Computed values

We ran WC on Cu₃Li (space group #139) and found that its density of states within about 0.2 eV of the Fermi energy is 0.301 states/eV per atom and its mean Fermi velocity ⟨v_F⟩ is 8.841 10⁵ m/s.
When a 2D form of MoNb₂ReS₈ is calculated with GFN1-xTB (tight binding), the density of states within about 0.2 eV of the Fermi energy is 0.579 states/eV per atom.
We ran PBE+D3(BJ) on SSeV (space group #156) ((0001)-plane biaxial strain: -0.8%) (remark: doubtful) and found that its density of states within about 0.2 eV of the Fermi energy is 0.665 states/eV per atom and its max. atomic spin moment m_s is 0.393 Bohr magnetons.
We ran RPBE on FTaV (space group #8) ((001)-plane biaxial strain: +2%) and found that its density of states within about 0.2 eV of the Fermi energy is 0.604 states/eV per atom and its mean Fermi velocity ⟨v_F⟩ is 3.410 10⁵ m/s.
When PtBi2 (space group P31m) (-4.5% biaxial strain in the (0001) plane, other dimensions held) is calculated with DFT (LDA), the density of states within about 0.2 eV of the Fermi energy is 0.344 states/eV per atom, the elastic strain energy is 70.18 meV atom⁻¹ and the average in-plane normal stress (+ tensile, − compressive) is -11.16 GPa.
We ran AM05 on CSiZr (space group #43) (at 1.5 GPa) and found that its density of states within about 0.2 eV of the Fermi energy is 0.305 states/eV per atom.
When B₂MoTa (space group #166) is calculated with vdW-DF-cx, the density of states within about 0.2 eV of the Fermi energy is 0.326 states/eV per atom and the mean Fermi velocity ⟨v_F⟩ is 5.254 10⁵ m/s.
When L12 Ni₃Pt is calculated with DFT-PBEsol, the density of states within about 0.2 eV of the Fermi energy is 1.609 states/eV per atom, the mean Fermi velocity ⟨v_F⟩ is 2.583 10⁵ m/s, the near-E_F spin polarization is -62.58 % and the max. atomic spin moment m_s is 0.724 Bohr magnetons.
We ran DFT-PBE on CrPbSTe (space group #160) (remark: not the ground state) and found that its density of states within about 0.2 eV of the Fermi energy is 0.424 states/eV per atom, its mean Fermi velocity ⟨v_F⟩ is 5.189 10⁵ m/s, its near-E_F spin polarization is 43.57 % and its max. atomic spin moment m_s is 3.316 Bohr magnetons.
When Ag2MnSn (space group Fm-3m) (on the lattice of Ni2MnSn) is calculated with DFT (LDA), the density of states within about 0.2 eV of the Fermi energy is 0.600 states/eV per atom, the mean Fermi velocity ⟨v_F⟩ is 4.499 10⁵ m/s, the near-E_F spin polarization is -49.48 % and the max. atomic spin moment m_s is 3.035 Bohr magnetons.
When IrPtSi₂ (space group #11) ((010)-plane biaxial strain: +1%) is calculated with DFT-r2SCAN, the density of states within about 0.2 eV of the Fermi energy is 0.134 states/eV per atom.
We ran DFT-r2SCAN on MgEu (space group Pm-3m) (remark: doubtful) and found that its density of states within about 0.2 eV of the Fermi energy is 1.508 states/eV per atom and its near-E_F spin polarization is 52.39 %.
When Ni₂Pd (space group #71) is calculated with vdW-DF2, the density of states within about 0.2 eV of the Fermi energy is 1.804 states/eV per atom, the mean Fermi velocity ⟨v_F⟩ is 2.018 10⁵ m/s, the near-E_F spin polarization is -83.68 % and the max. atomic spin moment m_s is 0.750 Bohr magnetons.
When ReV₃ (space group #123) is calculated with DFT (LDA), the density of states within about 0.2 eV of the Fermi energy is 1.069 states/eV per atom and the mean Fermi velocity ⟨v_F⟩ is 3.920 10⁵ m/s.
We ran rSCAN on Ni (space group Fm-3m) and found that its density of states within about 0.2 eV of the Fermi energy is 1.252 states/eV per atom, its mean Fermi velocity ⟨v_F⟩ is 3.525 10⁵ m/s, its near-E_F spin polarization is -77.08 % and its max. atomic spin moment m_s is 0.797 Bohr magnetons. In experiments on it, the ordered moment is 0.6 μB (for Ni, reduced to saturation at 0 K).
We ran revTPSS on C₃Hf₂Zr (space group #164) and found that its density of states within about 0.2 eV of the Fermi energy is 0.143 states/eV per atom.
We ran DFT-PBEsol on C₂N₃Nb₄Zr (space group #160) ((0001) in-plane biaxial strain of +1.6%, no out-of-plane cell relaxation) and found that its density of states within about 0.2 eV of the Fermi energy is 0.418 states/eV per atom, its elastic strain energy is 11.41 meV atom⁻¹ and its average in-plane normal stress (+ tensile, − compressive) is 10.25 GPa.
We ran DFT-PBE on AuGeLu (space group #186) (under uniaxial strain of -0.5% in the [0001] direction) (remark: doubtful) and found that its density of states within about 0.2 eV of the Fermi energy is 0.151 states/eV per atom.
When CMo₂NTi₂ (space group #119) (at 12 GPa) is calculated with DFT-PBE, the density of states within about 0.2 eV of the Fermi energy is 0.793 states/eV per atom.
We ran PW91 on LiSb2GaSe5 (space group P3m1) and found that its density of states within about 0.2 eV of the Fermi energy is 0.198 states/eV per atom.
When MnNi₃Pt₄ (space group #99) is calculated with DFT-PBEsol, the density of states within about 0.2 eV of the Fermi energy is 1.414 states/eV per atom, the near-E_F spin polarization is -25.43 % and the max. atomic spin moment m_s is 3.380 Bohr magnetons.
When rock-salt hafnium mononitride ((001)-plane biaxial strain: -1.6%) is calculated with DFT-PBE, the density of states within about 0.2 eV of the Fermi energy is 0.301 states/eV per atom, the mean Fermi velocity ⟨v_F⟩ is 10.82 10⁵ m/s, the elastic strain energy is 13.13 meV atom⁻¹ and the average in-plane normal stress (+ tensile, − compressive) is -11.67 GPa.
We ran DFT-PBE on CGeSi₂ (space group #156) (at 8 GPa) and found that its density of states within about 0.2 eV of the Fermi energy is 0.324 states/eV per atom.
When INbP (space group #187) is calculated with vdW-DF-C09, the density of states within about 0.2 eV of the Fermi energy is 0.957 states/eV per atom.
We ran DFT-PBE on HfMoN₃Ti (space group #44) ((001)-plane biaxial strain: +1%) and found that its density of states within about 0.2 eV of the Fermi energy is 0.419 states/eV per atom, its elastic strain energy is 3.096 meV atom⁻¹ and its average in-plane normal stress (+ tensile, − compressive) is 4.791 GPa.
When AuCd₃ (space group #221) ((001)-plane biaxial strain: -0.8%) is calculated with DFT-PBEsol, the density of states within about 0.2 eV of the Fermi energy is 0.286 states/eV per atom, the elastic strain energy is 0.637 meV atom⁻¹ and the average in-plane normal stress (+ tensile, − compressive) is -0.582 GPa.
When BMo₂NTi₄ (space group #164) is calculated with DFT-PBE, the density of states within about 0.2 eV of the Fermi energy is 1.118 states/eV per atom.
When CuF₄Sb (space group #65) (at 8 GPa) is calculated with SCAN (remark: doubtful), the density of states within about 0.2 eV of the Fermi energy is 0.498 states/eV per atom.
We ran WC on NiSeTe (space group #156) (under uniaxial strain of +1% in the [0001] direction) and found that its density of states within about 0.2 eV of the Fermi energy is 0.487 states/eV per atom and its mean Fermi velocity ⟨v_F⟩ is 5.458 10⁵ m/s.
We ran DFT (LDA) on Al₅CoCu (space group #8) and found that its density of states within about 0.2 eV of the Fermi energy is 0.348 states/eV per atom.
When Co₂NiRh (space group #25) is calculated with DFT-PBEsol, the density of states within about 0.2 eV of the Fermi energy is 1.001 states/eV per atom, the mean Fermi velocity ⟨v_F⟩ is 2.744 10⁵ m/s, the near-E_F spin polarization is -45.50 % and the max. atomic spin moment m_s is 1.933 Bohr magnetons.
We ran DFT (LDA) on AsIMo (space group #187) and found that its density of states within about 0.2 eV of the Fermi energy is 0.810 states/eV per atom.